Benchmark for Ni2TiAl (Fm-3m)

Debye temperature. Calculations give 279 K with EAM (force field), 423.4 K with MACE-MPA-0 (machine-learned potential), 485.7 K with DFT-LDA, 488.1 K with r2SCAN meta-GGA, 453.4 K with RPBE, 446.6 K with PET-OMat-S (machine-learned potential), 457.9 K with PET-OMAD-S (machine-learned potential), 480.6 K with DFT (PBEsol) and 461.1 K with DFT (PBE). Experiment gives 411 K (calorimetric, low-temperature specific heat).